Computed values

crystal & space group & system & experiment & functional & remark & magnetic moment per atom [Bohr magnetons per atom] \\
\hline
orthorhombic Co$_{4}$GeSn & No. 26 & - & - & PBEsol & - & 0.4 \\
alpha-NaFeO2 & R-3m & - & saturation moment per atom = 1.25 μB (in a saturating field, pulsed-field magnetization to 25 T) & r2SCAN & not the ground state & 1.2 \\
tetragonal CaCoSb$_{2}$ & No. 129 & P = 2 GPa & - & PBEsol & - & 0.1 \\
orthorhombic LaO$_{8}$RuSr$_{3}$Zn & No. 38 & +0.8% isotropic strain within the (100) plane & - & HSE06 & - & 0.2 \\